rhombohedral Sn2CuAu (R-3); PET-MAD-S 1.6 (machine-learned potential); atomic volume: 20.9 Å^3/atom
cubic Y2CaO4 (Fd-3m); MACE-MPA-0 (machine-learned potential); atomic volume: 16.2 Å^3/atom
hexagonal Ga2La (P6/mmm); GGA-PBEsol; atomic volume: 23.1 Å^3/atom; vs lab value: volume = 23.71 Å³/atom (diffraction)
Sr2MgH6 (P-3m1); PET-OMAD-S+D3(BJ) (machine-learned potential); atomic volume: 11.1 Å^3/atom